hcp Sn (space group P63/mmc)
functional: SevenNet-0 (machine-learned potential)
volume: 28.0 Å^3/atom
experiment: Sn (I41/amd): volume 27.06 Å³/atom (298 K, diffraction)

monoclinic VWZr2N4 (space group Cm)
functional: PBEsol
density of states within about 0.2 eV of the Fermi energy: 0.401 states/eV per atom